First-principles data

With r2SCAN meta-GGA, we obtain for HfSn3O8 (P-4m2) (ε_[001] = -1%, uniaxial) a calculated lowest direct bandgap of 3.202 eV.

With SevenNet-l3i5 (machine-learned potential), we obtain for InGaSbAs (Pm) an E_form of -0.19 eV/atom.

With r2SCAN meta-GGA, we obtain for Sc3TiIn4 (I4/mmm) (lattice parameters set to LuSc3In4 values) an electronic density of states near the Fermi level (within about 0.2 eV) of 0.538 states/eV per atom and a spin polarization around the Fermi energy of 36.17 %.

With PET-OMat-S (machine-learned potential), we obtain for ordered InAs0.25Sb0.75 (Pmm2) ((001) biaxial strain, ε = +1%) (remark: without LO-TO splitting) a maximum zone-center phonon frequency (no LO-TO splitting) of 188 cm-1.

Calculations on NbWS4 (C2/m) with r2SCAN+rVV10 (remark: without LO-TO splitting) yield a maximum zone-center phonon frequency (no LO-TO splitting) of 406 cm-1.

With PBEsol0, we obtain for Ga5N3As2 (R3m) a volume per atom of 15.0 Å³ per atom.

In experiments on unstrained NiO (R-3m), the band gap is 4.0 eV (powder, O K-edge x-ray emission and absorption). Calculations on nickel(II) oxide (R-3m) (ε_[1-100] = -2%, uniaxial) with DFT (PBEsol) yield a calculated E_gap of 0.71 eV.

Measurements on WB (Cmcm) find a band gap of 0 eV (a metal, no gap). With HSE06 hybrid DFT, we obtain for β-tungsten monoboride (Cmcm) a calculated E_gap of 0.00 eV.

With r2SCAN meta-GGA, we obtain for Cs3Nb2BiO9 (P-3m1) an electron effective mass of 0.34 mₑ.

Calculations on TiNi2P2 (I4/mmm) with PET-OMat-S (machine-learned potential) yield a K0 of 182 GPa.

With HISS, we obtain for Ga4NAs3 (Amm2) a volume per atom of 19.3 Å³ per atom.

Experimentally, unstrained NbC (Fm-3m) has a volume of 11.16 Å³/atom (diffraction). With HSE06 hybrid DFT, we obtain for rocksalt niobium monocarbide ((110) biaxial strain, ε = +1%) a volume per atom of 11.2 Å³ per atom.

With DFT (PBEsol), we obtain for Ba2CaTaSe6 (C2/m) an electronic density of states near the Fermi level (within about 0.2 eV) of 0.324 states/eV per atom, a Hill-averaged shear modulus GH of 17.56 GPa, a Young's modulus (Voigt–Reuss–Hill average) of 46.90 GPa, a Poisson's ratio from the Hill-averaged bulk and shear moduli of 0.335, a longitudinal sound velocity vl (polycrystalline) of 3.506 km/s and a polycrystalline shear wave velocity of 1.745 km/s.

Calculations on In4GaAl3Sb8 (P-4m2) with HSE06 hybrid DFT yield a calculated lowest direct bandgap of 0.943 eV.

With r2SCAN meta-GGA, we obtain for Pb3CGe2 (I-4m2) a volume per atom of 27.2 Å³ per atom.

Calculations on Li2MgHgN2 (R3m) with DFT (PBEsol) yield an E_form of -0.22 eV/atom.

Calculations on Zn2Hg4Se5Te (P3m1) with DFT (PBEsol) (remark: without LO-TO splitting) yield a maximum zone-center phonon frequency (no LO-TO splitting) of 215 cm-1.

With DFT (PBEsol), we obtain for ordered Mg0.75Hg0.25O (Pmmm) a volume per atom of 10.9 Å³ per atom.

Experiment gives HfO2 (P21/c) a volume of 11.53 Å³/atom (diffraction). With PET-OMat-S (machine-learned potential), we obtain for monoclinic HfO2 (P21/c) a volume per atom of 11.7 Å³ per atom.

With DFT-LDA, we obtain for CuIn (P63/mmc) (ε_[1-100] = -1.5%, uniaxial) a volume per atom of 17.7 Å³ per atom.

Calculations on B3N2P (Imm2) (+3.6% biaxial strain in the (100) plane, other dimensions held) with SOGGA11 (remark: without LO-TO splitting) yield a maximum zone-center phonon frequency (no LO-TO splitting) of 896 cm-1.

With DFT (PBEsol), we obtain for Mg2Ti4CN (P-3m1) a volume per atom of 14.8 Å³ per atom.

Calculations on Na2Ni2PdSe4 (C2/m) with DFT (PBEsol) yield a polycrystalline shear wave velocity of 1.309 km/s and a Debye temperature ΘD from the average sound velocity of 160.4 K.

With r2SCAN meta-GGA, we obtain for MoRu3Si4 (R3) an electronic density of states near the Fermi level (within about 0.2 eV) of 0.587 states/eV per atom.